{"formula": "orthorhombic Au1 Ga1", "sg": "Pnma", "xc": "PET-OMAD-S (machine-learned potential)", "V/N [A^3/atom]": 17.3, "measured": "volume 17.14 Å³/atom (diffraction)"}
{"formula": "trigonal Mo1 P1", "sg": "P3m1", "case": "S replacing P (S_P), -0.8% (0001) epitaxial strain, dopant fraction 1/18", "xc": "DFT-PBEsol", "density of electronic states g(E) within roughly 0.4 eV on either side of the Fermi level [states/eV per atom]": 0.374}
{"formula": "monoclinic Ge2 Si4 W3", "sg": "C2/m", "case": "(001) facet, film thickness 18.0 Å", "xc": "DFT-PBEsol", "work function [eV]": 4.16}
{"formula": "D019 Mg0.75Cd0.25", "case": "neutral Mg on the Cd site (Mg_Cd), 24-atom simulation cell", "xc": "DFT-PBE", "average outward displacement of the defect's nearest neighbors [angstrom]": 0.011, "maximum host-atom displacement Δr_max [angstrom]": 0.016}
{"formula": "N4 Si3", "case": "(0001)-cut slab, ≈7 Å thick, N → As substitution at the outermost N sites", "xc": "DFT-PBE", "EA [eV]": 4.17}
{"formula": "rhombohedral C1 Ge1 Si2", "sg": "R3m", "case": "(11-20) facet, film thickness 7.1 Å", "xc": "DFT-PBE", "work function [eV]": 4.67}
{"formula": "ferroelectric LiTaO3", "sg": "R3c", "case": "(11-20) facet, film thickness 10.4 Å", "xc": "DFT (r2SCAN)", "EA [eV]": 3.11}
{"formula": "CaMg2", "sg": "P63/mmc", "case": "(10-10) surface, 10.8 Å film", "xc": "DFT-PBEsol", "remark": "doubtful", "density of electronic states g(E) within roughly 0.2 eV on either side of the Fermi level [states/eV per atom]": 0.846}